{"compound": "Be4SeO3", "space_group": "No. 215", "method": "r2SCAN", "calculated band gap [eV]": 2.08}
{"compound": "Zn3TeS2", "space_group": "No. 24", "system": "+3% biaxial strain in the (001) plane", "method": "HISS", "calculated band gap [eV]": 2.16}
{"compound": "A15 Nb3Rh", "system": "+0.5% uniaxial strain along [110]", "experiment": "unstrained Nb3Rh (Pm-3n): band gap = 0 eV (a metal, no gap)", "method": "r2SCAN+SOC", "calculated band gap [eV]": 0.00}
{"compound": "KScMnCl6", "space_group": "P312", "method": "PBEsol", "calculated band gap [eV]": 2.12}
{"compound": "CO2", "space_group": "No. 136", "system": "at 6 GPa", "method": "HSE06+D3", "calculated band gap [eV]": 8.55}
{"compound": "Ca4PAsI2", "space_group": "No. 10", "method": "HSE06", "calculated band gap [eV]": 2.30}
{"compound": "rock-salt BaO", "space_group": "Fm-3m", "system": "+1% biaxial strain in the (110) plane, other dimensions held", "experiment": "unstrained BaO (cubic, Fm-3m): band gap = 3.8 eV (300 K)", "method": "DD-r2SCANH", "calculated band gap [eV]": 4.22}
{"compound": "KGeO6I", "space_group": "P312", "system": "+2.4% uniaxial strain along [1-100]", "method": "optB88-vdW", "calculated band gap [eV]": 1.49}
{"compound": "Ga2B5As2Sb5", "space_group": "No. 160", "method": "HSE06", "calculated band gap [eV]": 0.00}
{"compound": "BaSrGeSe4", "space_group": "No. 6", "method": "r2SCAN", "calculated band gap [eV]": 1.81}
{"compound": "ScCu2", "space_group": "No. 191", "system": "on the lattice of ScZn2", "method": "HSE06", "calculated band gap [eV]": 0.00}
{"compound": "SrZn5", "space_group": "No. 216", "method": "WC", "calculated band gap [eV]": 0.00}
{"compound": "InAlN2", "space_group": "P3m1", "system": "-0.75% uniaxial strain along [0001]", "experiment": "Al0.5In0.5N (alloy, wurtzite, P63mc): optical gap = 2.56 eV (film, sputtered on sapphire, degenerate n-type 10^20-10^21 cm-3, Burstein-Moss shifted)", "method": "r2SCAN", "calculated band gap [eV]": 1.09}
{"compound": "MgZnAl", "space_group": "Imma", "method": "HISS", "calculated band gap [eV]": 0.00}
{"compound": "GaAl4N5", "space_group": "No. 160", "system": "at 4 GPa", "method": "HSE06", "calculated band gap [eV]": 4.12}
{"compound": "Na2AcLuTe4", "space_group": "No. 10", "method": "HSE06", "calculated band gap [eV]": 2.12}
{"compound": "CaRu2GeAs", "space_group": "No. 107", "system": "+1% biaxial strain in the (100) plane, other dimensions held", "method": "r2SCAN-L", "calculated band gap [eV]": 0.00}
{"compound": "InSnSb", "space_group": "No. 216", "method": "LDA+SOC", "calculated band gap [eV]": 0.00}
{"compound": "In4AlP4As", "space_group": "No. 44", "method": "HSE06", "calculated band gap [eV]": 1.53}
{"compound": "CsAuHgTe2", "space_group": "Cmme", "method": "LDA", "calculated band gap [eV]": 0.79}
{"compound": "15R-SiC", "space_group": "R3m", "system": "+1.6% uniaxial strain along [11-20]", "experiment": "unstrained SiC (15R, R3m): band gap = 3.02 eV", "method": "revPBE0", "calculated band gap [eV]": 3.43}
{"compound": "SrNbNO2", "space_group": "P4mm", "system": "+1.5% shear strain between [100] and [001]", "experiment": "unstrained SrNbNO2 (alloy, I4/mcm): band gap = 1.9 eV (optical absorption edge)", "method": "GW (G0W0 from PBE)", "calculated band gap [eV]": 2.91}
{"compound": "Sn6SiO8", "space_group": "No. 216", "method": "DD-r2SCANH", "calculated band gap [eV]": 2.73}
{"compound": "TiAuIn", "space_group": "No. 216", "method": "TPSSh", "calculated band gap [eV]": 0.74}